crystal, space group, system, method, remark, result, measured
Li3VSe2Te2, Cmm2, -, HSE, -, lowest optical phonon at the zone centre (negative if imaginary) 36.39 cm⁻¹, -
lithium rhodium telluride LiRhTe2, P-3m1, -, r²SCAN, -, energy of formation -0.71 eV/atom, -
scandium silicide Sc2Si, P-62m, -, GGA-PBEsol, doubtful, resistivity from phonons at 300 K (in the basal plane) 110.2 μΩ cm; resistivity from phonons at 300 K (along c) 140.6 μΩ cm; electron-phonon coupling constant λ 0.314; electrons' mean free path at 300 K 1.956 nm, -
intermetallic YAu5, P6/mmm, -, GGA-PBEsol, -, density of states within about 0.2 eV of the Fermi level 0.412 states/eV per atom; shear modulus (Hill average) 37.58 GPa; Young's modulus (Hill average) 103.5 GPa; elastic constant C11 213.2 GPa; elastic constant C12 111.9 GPa; elastic constant C13 98.69 GPa, -
Mg7Se2Te5, R3m, +1.8% shear strain between [11-20] and [0001], CAM-B3LYP, "doubtful: the k-mesh, or the interpolation on it, may be too coarse", computed band gap 7.73 eV, -
RbBaAgVSe4, I-4, -, PET-OMat-S (machine-learned potential), -, energy of formation -0.96 eV/atom, -
Cs3SO4H, P-43m, -, vdW-DF2, -, elastic constant C44 13.78 GPa; Poisson's ratio (Hill average) 0.298; longitudinal speed of sound in a polycrystal 3.505 km/s; transverse speed of sound in a polycrystal 1.880 km/s; elastic Debye temperature 216.4 K, -
intermetallic LaPd2In, R-3m, -, GGA-PBEsol, -, elastic constant C13 57.19 GPa; elastic constant C33 96.17 GPa; elastic constant C44 29.40 GPa; Poisson's ratio (Hill average) 0.329; longitudinal speed of sound in a polycrystal 3.747 km/s; transverse speed of sound in a polycrystal 1.890 km/s, -
strontium aluminum oxide SrAl2O4, C2, -1.5% biaxial strain in the (010) plane, GGA-PBEsol, -, lowest optical phonon at the zone centre (negative if imaginary) 57.51 cm⁻¹; mean electronic relative permittivity 2.977; long-wavelength refractive index (mean over directions) 1.725, "unstrained SrAl2O4 (P21): refractive index 1.649 (at 589 nm, least principal value)"
ScAl4N5, I-4m2, -0.75% uniaxial strain along [100], r2SCANh, -, computed smallest direct gap 3.772 eV, "Al0.8Sc0.2N (alloy, P63mc): band gap 5.0 eV (film, absorption edge from spectroscopic ellipsometry)"
intermetallic BaZn, P4/mmm, on the lattice of BaMg, HSE, -, density of states within about 0.2 eV of the Fermi level 0.782 states/eV per atom; mean Fermi velocity 5.639 10⁵ m/s, -
titanium molybdenum silicide Ti3MoSi2, Fmm2, -, HSE, -, energy of formation -0.69 eV/atom, -
cadmium mercury sulfide CdHgS2, R3m, at 6 GPa, HSE, -, computed band gap 1.16 eV, -
ZrSi3CGe3, Pmm2, -, r²SCAN, without LO-TO splitting, top optical phonon 702 cm-1, -
Pd2Ni2GeSi, P4mm, -, r²SCAN, -, volume 13.0 Å³/atom, -
intermetallic RuCu8, I4/mmm, at 3 GPa, r²SCAN, without LO-TO splitting, top optical phonon 245 cm-1, -
strontium hafnium oxide Sr6HfO8, Fm-3m, -, SevenNet-0 (machine-learned potential), -, shear modulus (Hill average) 49.74 GPa; Young's modulus (Hill average) 125.5 GPa; elastic constant C11 155.9 GPa; elastic constant C12 53.33 GPa; elastic constant C44 48.75 GPa; Poisson's ratio (Hill average) 0.261, -
barium iridium zinc oxide Ba2IrZnO6, Fm-3m, at 12 GPa, MACE-MPA-0 (machine-learned potential), not the ground state, lowest optical phonon at the zone centre (negative if imaginary) 110.2 cm⁻¹, -
ScZrN, P-6m2, +0.75% biaxial strain in the (11-20) plane, PET-MAD-S 1.6 (machine-learned potential), -, lowest optical phonon at the zone centre (negative if imaginary) 61.26 cm⁻¹, -
cesium cobalt phosphide CsCo2P2, I4/mmm, -0.8% uniaxial strain along [001], GGA-PBEsol, -, volume 18.8 Å³/atom, -
intermetallic Nb2W, P-3m1, -, HSE, -, volume 17.0 Å³/atom, -
ZrTi5W2Zn4, I4/mmm, -, PET-OMat-S (machine-learned potential), -, lowest optical phonon at the zone centre (negative if imaginary) 80.88 cm⁻¹, -
KNaS, P63/mmc, -, r²SCAN, -, mean electron mass 0.31 m_e, -
In5As4Sb, I-4, +2.4% shear strain between [001] and [110], r²SCAN, -, lowest optical phonon at the zone centre (negative if imaginary) 56.61 cm⁻¹, -